{"formula": "ordered TiGe0.5Si1.5", "sg": "P2/c", "case": "+3% biaxial strain in the (001) plane", "xc": "r2SCAN", "volume [Å³ per atom]": 15.2}
{"formula": "Co2InVO6", "sg": "Cmcm", "xc": "PBE+U", "volume [Å³ per atom]": 14.1}
{"formula": "In4S5Se", "sg": "C2", "case": "-0.5% uniaxial strain along [100]", "xc": "PET-OMAD-S (machine-learned potential)", "remark": "without LO-TO splitting", "top optical phonon [cm⁻¹]": 328}
{"formula": "ordered BiSc0.5In1.5N3", "sg": "C2", "xc": "r2SCAN", "volume [Å³ per atom]": 13.9}
{"formula": "Sb2AlP2As", "sg": "I-4m2", "xc": "PBEsol", "volume [Å³ per atom]": 25.7}
{"formula": "TaWMo", "sg": "Fmm2", "xc": "PBE", "longest distance from Mo to its first shell of neighbours [Å]": 2.800}
{"formula": "TaCuIrCo", "sg": "Pmmm", "xc": "PBE", "density [g/cm³]": 15.18, "mean distance to the nearest neighbour [Å]": 2.623, "lattice constant a [Å]": 3.559, "lattice constant b [Å]": 3.853, "lattice constant c [Å]": 3.955, "mean distance from the Cu site to its 12 nearest neighbours [Å]": 2.681}
{"formula": "TaRu", "sg": "P4/mmm", "case": "started as P4/mmm", "xc": "PBEsol", "energy of formation [eV per atom]": -0.28}
{"formula": "ordered ZnS0.2Se0.8", "sg": "R3m", "case": "+1% biaxial strain in the (0001) plane", "xc": "WC", "hole mass (harmonic mean over directions) [m_e]": 0.263, "energy relative to the unstrained cell [meV/atom]": 1.719, "mean in-plane stress, positive in tension [GPa]": 1.273}
{"formula": "CdInGaTe4", "sg": "P222", "xc": "LDA", "energy of formation [eV per atom]": -0.31}
{"formula": "defect chalcopyrite CdGa2Te4", "xc": "PBE", "hole mass (harmonic mean over directions) [m_e]": 0.217}
{"formula": "pyrargyrite (Ag3SbS3)", "sg": "R3c", "case": "at 1.5 GPa", "xc": "PW91", "mean electron mass [electron masses]": 0.42}
{"formula": "wurtzite BN", "case": "-2.4% biaxial strain in the (0001) plane", "xc": "non-SCC DFTB (tight binding)", "remark": "without LO-TO splitting", "top optical phonon [cm⁻¹]": 1034, "experiment": "unstrained BN (hexagonal, AA' stacking, P63/mmc): highest zone-centre phonon 1366 cm⁻¹ (Raman spectroscopy)"}
{"formula": "Co3Ni3Cu2", "sg": "Pmm2", "case": "+1% biaxial strain in the (100) plane", "xc": "PET-OMat-S (machine-learned potential)", "energy relative to the unstrained cell [meV/atom]": 2.345, "mean in-plane stress, positive in tension [GPa]": 3.345}
{"formula": "LiInTe2", "sg": "P-4m2", "xc": "PET-OMat-S (machine-learned potential)", "energy of formation [eV per atom]": -0.64}
{"formula": "LiNbS3", "sg": "R3c", "xc": "r2SCAN+D3(BJ)-ATM", "remark": "doubtful", "mean electronic relative permittivity": 12.47, "long-wavelength refractive index (mean over directions)": 3.532}
{"formula": "CsCl-type LiAu", "xc": "PBE+D3(BJ)", "density of states within about 0.2 eV of the Fermi level [states/eV per atom]": 0.265}
{"formula": "KPtCoF5", "sg": "Imma", "xc": "PBE+U", "energy of formation [eV per atom]": -2.18}
{"formula": "RuCo5", "sg": "Amm2", "case": "+1.5% biaxial strain in the (100) plane", "xc": "PBEsol", "volume [Å³ per atom]": 11.0}
{"formula": "CdPbSeTe", "sg": "P3m1", "xc": "PET-MAD-S 1.6 (machine-learned potential)", "elastic constant C11 [GPa]": 41.10, "elastic constant C12 [GPa]": 29.49, "elastic constant C13 [GPa]": 32.51, "elastic constant C33 [GPa]": 36.73, "elastic constant C44 [GPa]": -2.25}
{"formula": "ordered Ga0.4Al0.6P0.6As0.4", "sg": "R3m", "case": "+0.75% biaxial strain in the (0001) plane", "xc": "PBEsol+D3", "hole mass (harmonic mean over directions) [m_e]": 0.227}
{"formula": "ordered Al1.5Ga0.5O3", "sg": "R3", "xc": "PET-OMAD-S (machine-learned potential)", "volume [Å³ per atom]": 8.8}
{"formula": "VSeO5", "sg": "Pnma", "xc": "PBE", "net moment [μB per atom]": 0.14}
{"formula": "chalcopyrite MgSiN2", "sg": "I-42d", "xc": "revPBE+D3", "remark": "without LO-TO splitting", "top optical phonon [cm⁻¹]": 875, "experiment": "MgSiN2 (wurtzite-derived orthorhombic, Pna21): highest zone-centre phonon 1026 cm⁻¹ (powder, Raman)"}